DFT results

formula; space group; case; measured; method; remark; result
L12 AlCu3; -; -; -; PBE; -; calculated VBM–CBM gap 0.00 eV
trigonal ScGe2SbS5; No. 156; -; -; LDA; -; formation energy -0.81 eV per atom
YNbO2S2; P-4m2; -; -; HSE06; -; calculated VBM–CBM gap 0.83 eV
B1 zirconium nitride; -; -; ZrN (Fm-3m): plasma energy = 7.35 eV (film, 295 K, Drude-Lorentz fit to published optical spectra); optB88-vdW; -; "electronic DOS in a window of about ±0.2 eV centered on the Fermi energy 0.345 states/eV per atom; average Fermi velocity 9.908 10⁵ m/s; intraband plasma frequency ωp (isotropic average) 8.657 eV; product of resistivity and electron mean free path, averaged over directions 6.720 10⁻¹⁶ Ω m²"
hexagonal Cr3ZrB2; No. 191; -; -; PET-OMat-S (machine-learned potential); -; average volume per atom 11.4 Å3/atom
hexagonal Y166; No. 191; +2.4% uniaxial deformation along [0001], cell otherwise fixed; unstrained YMn6Sn6 (P6/mmm): ordered moment = 2.26 μB (single crystal, for Mn, 3 K, saturation magnetization per Mn); PW91; -; "electronic DOS in a window of about ±0.4 eV centered on the Fermi energy 0.622 states/eV per atom; spin polarization near EF -19.39 %; maximum local spin moment 2.408 μB"
orthorhombic ordered InP0.5As0.5; No. 31; shear strain of +1.5% between the [010] and [001] directions; -; r2SCAN; -; calculated VBM–CBM gap 0.54 eV
monoclinic GeSi2O6; No. 5; -1.6% (001) biaxial strain; -; PBEsol; -; average volume per atom 12.7 Å3/atom
monoclinic ordered NbAs0.5P0.5; No. 7; +1.5% (001) biaxial strain; -; PBEsol; -; "cell parameter a 4.855 Å; cell parameter along the b axis 9.698 Å; c 6.135 Å; D_calc 7.308 g/cm^3; average nearest-neighbor distance 2.542 Å; min. As–1NN distance 2.572 Å"
HfZrN2Cl2; -; sheet; -; PBEsol; doubtful; E_vac − E_CBM 4.59 eV
tetragonal CuLiAgS2; No. 119; -; -; SevenNet-0 (machine-learned potential); -; formation energy -0.30 eV per atom
rhombohedral AlGaO3; No. 146; -; -; MACE-MPA-0 (machine-learned potential); -; formation energy -2.51 eV per atom
AgInW2O8; P2; -; -; PBEsol; -; mean distance d_avg of the 6 nearest atoms from the Ag site 2.338 Å
hexagonal Zn2Th; No. 191; -; -; PET-OMat-S (machine-learned potential); -; "Hill-averaged shear modulus GH 35.94 GPa; modulus of elasticity (Hill average) 92.51 GPa; c11 135.4 GPa; c12 47.23 GPa; c13 54.00 GPa; c33 84.55 GPa"
monoclinic AlGaIn2S5O; No. 8; -; -; r2SCAN; doubtful: it includes the strain energy of another functional's geometry; formation energy -1.00 eV per atom
triclinic Cr2Ti3Na4O12; No. 1; -; -; PBE+U; -; formation energy -2.67 eV per atom